First-principles data

GW (G₀W₀@LDA) run on cubic calcium metasilicate perovskite finished: calculated band gap = 5.70 eV
GGA-PBEsol run on hexagonal CuMgO2 in P-6m2, hexagonal finished: density of states within about 0.2 eV of the Fermi level = 0.437 states/eV per atom, mean Fermi velocity = 2.994 10⁵ m/s
r²SCAN run on cubic Cs3AlF6 in Fm-3m, +0.5% uniaxial strain along [110] finished: energy relative to the unstrained cell = 0.065 meV/atom, uniaxial stress, positive in tension = 0.117 GPa
LDA run on SnGeSe2, sheet, +3% biaxial strain in its plane finished: energy relative to the unstrained cell = 12.91 meV/atom, mean in-plane stress, positive in tension = 3.007 N/m
GGA-PBE run on tetragonal Ca2HfSnO6 in I4/m, tetragonal finished: mean electron mass = 0.40 m_e
GGA-PBEsol run on orthorhombic aluminum tantalate (AlTaO4) in Cmmm, orthorhombic finished: density = 7.269 g/cm³, mean distance to the nearest neighbour = 1.942 Å, lattice constant a = 6.390 Å, lattice constant b = 6.517 Å, lattice constant c = 2.983 Å, mean distance from the Al site to its 6 nearest neighbours = 1.935 Å; vs experimental value: AlTaO4 (alumotantite, Pbcn): density 7.47 g/cm³
PET-MAD-S 1.6 (machine-learned potential) run on TaW3 in Ama2 finished: lowest optical phonon at the zone centre (negative if imaginary) = 104.2 cm⁻¹
GGA-PBEsol run on orthorhombic hafnium germanate (HfGeO4) in Cmmm, orthorhombic finished: calculated band gap = 1.44 eV
PET-MAD-S 1.6 (machine-learned potential) run on Cd4SSe2Te in Cm, -1% uniaxial strain along [010] finished: volume = 29.3 Å³/atom
WC run on tetragonal MnFe2Ni3 in P4/mmm, tetragonal (remark: doubtful: it includes the strain energy of another functional's geometry) finished: energy of formation = 0.00 eV/atom
GGA-PBE run on monoclinic ordered Mg0.75Zn0.25O in C2/m, monoclinic finished: calculated band gap = 3.05 eV
GW (G₀W₀@LDA) run on cubic barium titanate, starting from the Pm-3m structure finished: calculated band gap = 3.09 eV; vs experimental value: band gap 3.41 eV (thermal gap from high-temperature equilibrium conductivity (above 600 C), conductivity minimum vs PO2)
PET-MAD-S 1.6 (machine-learned potential) run on LiMgN in Pnma, -4.5% biaxial strain in the (100) plane, other dimensions held finished: energy relative to the unstrained cell = 36.80 meV/atom, mean in-plane stress, positive in tension = -14.22 GPa
GGA-PBEsol run on hexagonal TaReS2Te2 in P-6m2, hexagonal finished: density of states within about 0.2 eV of the Fermi level = 0.581 states/eV per atom
PW91 run on orthorhombic PdNi3 in Cmmm, orthorhombic, uniaxial strain ε = -0.5% along [001] finished: net moment = 0.59 μB/atom; vs experimental value: unstrained Ni0.75Pd0.25 (alloy, Fm-3m): saturation moment per atom 0.59 μB
GGA-PBEsol run on ferroelectric lithium niobate in R3c, rhombohedral, +1.5% (11-20) biaxial strain (remark: doubtful) finished: mean electron mass = 1.25 m_e